With vdW-DF-cx, we obtain for Nd₂Zr₂O₇ (Fd3̄m, #227) (remark: without LO-TO splitting) an ω_max(Γ) of 751 cm^-1.
Experimentally, GaP (F-43m) has a highest zone-centre phonon of 367.3 cm⁻¹ (zinc blende, 300 K, Raman scattering). Calculations on cubic GaP with PBEsol, harmonic, on the crystal relaxed again in that (remark: without LO-TO splitting) yield an ω_max(Γ) of 357 cm^-1.
As measured, KMgF3 (Pm-3m) has a highest zone-centre phonon of 456.7 cm⁻¹ (single crystal, infrared reflectivity at room temperature). Calculations on perovskite KMgF3 (Pm-3m) with rev-vdW-DF2 (remark: without LO-TO splitting) yield an ω_max(Γ) of 458 cm^-1.
With revPBE+D3, we obtain for Ti₂AlC MAX phase (remark: without LO-TO splitting) an ω_max(Γ) of 675 cm^-1.
Measurements on KCoF3 (Pm-3m) find a highest zone-centre phonon of 423 cm⁻¹ (at room temperature, by infrared reflectivity, on a single crystal). With DFT-HSE06, we obtain for perovskite KCoF3 (Pm-3m) (remark: without LO-TO splitting) an ω_max(Γ) of 411 cm^-1.
In experiments on ZrSnS3 (Pnma), the highest zone-centre phonon is 331.5 cm⁻¹ (single crystal, 5 K, Raman). Calculations on ZrSnS₃ (Pnma, #62) with PBEsol, harmonic, on the crystal relaxed again in that (remark: without LO-TO splitting) yield an ω_max(Γ) of 331 cm^-1.
Calculations on V2GeC (P63/mmc) with vdW-DF-cx (remark: without LO-TO splitting) yield an ω_max(Γ) of 690 cm^-1.
In experiments on YbVO4 (I41/amd), the highest zone-centre phonon is 901 cm⁻¹ (Raman). With DFT-PBEsol, we obtain for YbVO4 (I41/amd) (remark: without LO-TO splitting) an ω_max(Γ) of 891 cm^-1.
Experimentally, LaCuO2 (R-3m) has a highest zone-centre phonon of 652 cm⁻¹ (3-layer polytype, powder, Raman). Calculations on 3R-LaCuO₂ with rVV10 (remark: without LO-TO splitting) yield an ω_max(Γ) of 624 cm^-1.
In experiments on SrFe2As2 (I4/mmm), the highest zone-centre phonon is 264 cm⁻¹ (tetragonal ThCr2Si2 type, 300 K, polarized Raman scattering). Calculations on SrFe₂As₂ (I4/mmm, #139) with MS2 (remark: without LO-TO splitting) yield an ω_max(Γ) of 268 cm^-1.
With MS2, we obtain for KPb2Cl5 (P21/c) (remark: it relaxed far from the starting structure; without LO-TO splitting) an ω_max(Γ) of 216 cm^-1.
Experiment gives Nb3Br8 (R-3m) a highest zone-centre phonon of 310 cm⁻¹ (300 K, polarized Raman scattering). With DFT-PBEsol, we obtain for beta-Nb₃Br₈ (remark: without LO-TO splitting) an ω_max(Γ) of 310 cm^-1.
As measured, CrBr3 (R-3) has a highest zone-centre phonon of 278 cm⁻¹ (rhombohedral BiI3 type, single crystal, Raman spectroscopy). Calculations on CrBr₃ (R3̄, #148) with HSEsol (remark: without LO-TO splitting) yield an ω_max(Γ) of 320 cm^-1.
Experimentally, YPO4 (I41/amd) has a highest zone-centre phonon of 1056 cm⁻¹ (295 K, micro-Raman). With PET-OMat, harmonic, on a structure that the potential relaxed and DFT didn't, we obtain for xenotime YPO₄ (I4₁/amd, #141) (remark: without LO-TO splitting) an ω_max(Γ) of 1010 cm^-1.
In experiments on MoO3 (Pnma), the highest zone-centre phonon is 1004 cm⁻¹ (298 K, b_u Mo-O stretch, infrared). With B3LYP, we obtain for alpha-MoO₃ (Pnma, #62) (remark: it relaxed far from the starting structure; without LO-TO splitting) an ω_max(Γ) of 1074 cm^-1.
Experimentally, LiF (Fm-3m) has a highest zone-centre phonon of 305.2 cm⁻¹. With rVV10, we obtain for LiF (Fm-3m) (remark: without LO-TO splitting) an ω_max(Γ) of 296 cm^-1.
When Ti3AlC2 (P63/mmc) is measured, the highest zone-centre phonon is 658 cm⁻¹ (Raman scattering). Calculations on α-Ti₃AlC₂ with vdW-DF-cx (remark: without LO-TO splitting) yield an ω_max(Γ) of 670 cm^-1.
With PBEsol, harmonic, on the crystal relaxed again in that, we obtain for Sc3CrO6 (R-3) (remark: without LO-TO splitting) an ω_max(Γ) of 679 cm^-1.
In the lab, Co3O4 (Fd-3m) shows a highest zone-centre phonon of 694 cm⁻¹ (spinel, powder, Raman spectroscopy). With MS2, we obtain for cubic Co₃O₄ (remark: without LO-TO splitting) an ω_max(Γ) of 695 cm^-1.
Calculations on Li₂ZrF₆ (P3̄1m, #162) with DFT-HSE06 (remark: without LO-TO splitting) yield an ω_max(Γ) of 580 cm^-1.
As measured, K3SbS4 (Cmc21) has a highest zone-centre phonon of 390 cm⁻¹ (powder, Raman). With PBEsol, harmonic, on the crystal relaxed again in that, we obtain for K₃SbS₄ (Cmc2₁, #36) (remark: without LO-TO splitting) an ω_max(Γ) of 369 cm^-1.
Measurements on YbPO4 (I41/amd) find a highest zone-centre phonon of 1065 cm⁻¹ (295 K, micro-Raman). With revPBE+D3, we obtain for xenotime YbPO₄ (remark: without LO-TO splitting) an ω_max(Γ) of 1019 cm^-1.
In the lab, GdFeO3 (Pnma) shows a highest zone-centre phonon of 640.5 cm⁻¹ (powder, 80 K, Raman). Calculations on GdFeO₃ perovskite with r²SCAN+U (remark: without LO-TO splitting) yield an ω_max(Γ) of 649 cm^-1.
Measurements on SrS (Fm-3m) find a zone-centre TO phonon of 194 cm⁻¹ (NaCl type). Calculations on B1 SrS with rev-vdW-DF2 (remark: without LO-TO splitting) yield an ω_max(Γ) of 186 cm^-1.
In experiments on CrN (Fm-3m), the highest zone-centre phonon is 403 cm⁻¹ (film, 300 K, far-infrared ellipsometry). Calculations on rock salt CrN with vdW-DF-cx (remark: without LO-TO splitting) yield an ω_max(Γ) of 552 cm^-1.
Experimentally, YTiO3 (Pnma) has a highest zone-centre phonon of 650 cm⁻¹ (single crystal, 80 K, polarized Raman scattering). Calculations on orthorhombic YTiO₃ with r²SCAN+U (remark: without LO-TO splitting) yield an ω_max(Γ) of 643 cm^-1.
As measured, La2Hf2O7 (Fd-3m) has a highest zone-centre phonon of 755 cm⁻¹ (pyrochlore, powder, highest Raman-active mode, F2g, Raman spectroscopy). With HSE06+D3, we obtain for pyrochlore La2Hf2O7 (Fd-3m) (remark: without LO-TO splitting) an ω_max(Γ) of 781 cm^-1.
Experimentally, NiO (Fm-3m) has a highest zone-centre phonon of 399 cm⁻¹ (at room temperature, by infrared reflectivity, on a single crystal). Calculations on NiO (Fm3̄m, #225) with DFT-PBEsol (remark: without LO-TO splitting) yield an ω_max(Γ) of 357 cm^-1.
As measured, CuI (F-43m) has a highest zone-centre phonon of 133 cm⁻¹ (single crystal, 80 K, Raman). Calculations on gamma-CuI (F-43m) with vdW-DF-cx (remark: without LO-TO splitting) yield an ω_max(Γ) of 139 cm^-1.
Experimentally, LiTi2O4 (Fd-3m) has a highest zone-centre phonon of 625.4 cm⁻¹ (film, 294 K, polarised Raman scattering). Calculations on spinel LiTi2O4 (Fd-3m) with r²SCAN+U (remark: without LO-TO splitting) yield an ω_max(Γ) of 637 cm^-1.
Experimentally, BeO (P63mc) has a highest zone-centre phonon of 1097 cm⁻¹ (bromellite, Raman). Calculations on bromellite (BeO) with RPBE (remark: without LO-TO splitting) yield an ω_max(Γ) of 844 cm^-1.
In the lab, BaFe12O19 (M-type hexaferrite (magnetoplumbite), P63/mmc) shows a highest zone-centre phonon of 720 cm⁻¹ (film, Raman scattering). With PET-OMat, harmonic, on a structure that the potential relaxed and DFT didn't, we obtain for magnetoplumbite-type BaFe₁₂O₁₉ (remark: without LO-TO splitting) an ω_max(Γ) of 696 cm^-1.